Simulation summary

formula & space group & system & expt. & method & result \\
\hline
Ga$_8$SbAs$_7$ & F-43m, No. 216 & interstitial Fe atom & - & the study of a defect (r²SCAN, against HSE06's band edges) & defect formation energy at mid-gap under the most favorable growth conditions 2.17 eV; formation energy of the interstitial with the Fermi level at midgap, referenced to the pure element 2.17 eV \\
LuCuTe2 & P3m1 & - & - & r²SCANh & computed energy gap 1.41 eV \\
intermetallic Sc$_2$Pd$_3$Ag$_3$ & P6$_3$/mmc, No. 194 & - & - & r2SCAN & incompressibility 129 GPa \\
intermetallic Mg$_5$Au$_4$Zn$_4$ & I4/m, No. 87 & - & - & r2SCAN & density 8.38 g/cm3; formation energy ΔE$_{cp}$ relative to the most competing phases 31 meV per atom; cohesive energy of the solid 2.56 eV atom⁻¹; DOS at the Fermi level 0.26 per eV per atom \\
LiNbO3-type FeScO$_3$ & R3c, No. 161 & - & - & HSE06 & computed E$_g$^dir 4.11 eV; density 4.57 g/cm3; formation energy ΔE$_{cp}$ relative to the most competing phases 31 meV per atom \\
Zn$_2$NiTa$_2$O$_8$ (zinc nickel tantalum oxide) & C2/c, No. 15 & - & - & r²SCAN+U & volume 11.1 Å^3/atom \\
intermetallic NbW$_4$(10-10) slab & R-3m, No. 166 & - & - & r2SCAN & specific surface energy 3.55 J/m2 \\
Sr$_2$Fe$_2$O$_5$ (strontium iron oxide) & Pbam, No. 55 & - & Sr2Fe2O5 (Ima2): volume = 13.57 Å³/atom (diffraction) & r²SCAN+rVV10 & volume 12.7 Å^3/atom \\